Computed values

1. W2SO9 (Cmmm): PET-OMat-S (machine-learned potential) (remark: without LO-TO splitting) highest optical phonon frequency at Γ 896 cm⁻¹
2. AuO2 (Cmcm): PBE+D3(BJ) (remark: without LO-TO splitting) highest optical phonon frequency at Γ 602 cm⁻¹
3. 2H-SiC, +2.4% (10-10) biaxial strain, out-of-plane dimension fixed: PET-MAD-S 1.6 (machine-learned potential) (remark: without LO-TO splitting) highest optical phonon frequency at Γ 791 cm⁻¹ [observed: unstrained SiC (3-layer polytype, F-43m): highest zone-centre phonon 795 cm⁻¹ (Raman)]
4. La2O2Te (I4/mmm), +1% (001) biaxial strain: GGA-PBE (remark: without LO-TO splitting) highest optical phonon frequency at Γ 393 cm⁻¹
5. Zn7S6Se (Imm2): MACE-MPA-0 (machine-learned potential) (remark: without LO-TO splitting) highest optical phonon frequency at Γ 313 cm⁻¹
6. wurtzite GaSb (P6_3mc), uniaxial [0001] strain of -1.5%, laterally clamped: GGA-PBE (remark: without LO-TO splitting) highest optical phonon frequency at Γ 213 cm⁻¹ [observed: GaSb (F-43m): highest zone-centre phonon 226 cm⁻¹ (by Raman scattering, on a bulk sample)]
7. OsSb2 (Pnnm), uniaxial strain ∥ [100]: -1%: r2SCAN meta-GGA (remark: without LO-TO splitting) highest optical phonon frequency at Γ 235 cm⁻¹
8. ZrPbO3 (P4mm): SevenNet-0 (machine-learned potential) (remark: without LO-TO splitting) highest optical phonon frequency at Γ 534 cm⁻¹
9. zinc-blende Si0.5Ge0.5 (F-43m), at 1 GPa: GGA-PBEsol (remark: without LO-TO splitting) highest optical phonon frequency at Γ 414 cm⁻¹ [observed: Si0.5Ge0.5 (diamond-type random alloy, Fd-3m): highest zone-centre phonon 490 cm⁻¹ (film, 300 K, Raman scattering)]
10. RbPbCl3 (Pm-3m), at 2 GPa: DFT-LDA (remark: without LO-TO splitting) highest optical phonon frequency at Γ 209 cm⁻¹
11. CoCrF2Cl2 (Cmmm): GGA-PBEsol (remark: without LO-TO splitting) highest optical phonon frequency at Γ 436 cm⁻¹
12. ZrCoAs (F-43m): GGA-PBEsol (remark: without LO-TO splitting) highest optical phonon frequency at Γ 258 cm⁻¹
13. NaLiTa2Se6 (R3): MACE-MPA-0 (machine-learned potential) (remark: without LO-TO splitting) highest optical phonon frequency at Γ 259 cm⁻¹
14. graphite (C) (P6_3/mmc), +2% (0001) biaxial strain: r2SCAN+rVV10 (remark: without LO-TO splitting) highest optical phonon frequency at Γ 1434 cm⁻¹ [observed: unstrained C (hexagonal graphite, P63/mmc): highest zone-centre phonon 1588 cm⁻¹ (infrared spectroscopy)]
15. Cu2NaBr3 (Cmcm): AM05 (remark: without LO-TO splitting) highest optical phonon frequency at Γ 217 cm⁻¹
16. AlGaNSb (Pmm2): GGA-PBEsol (remark: without LO-TO splitting) highest optical phonon frequency at Γ 710 cm⁻¹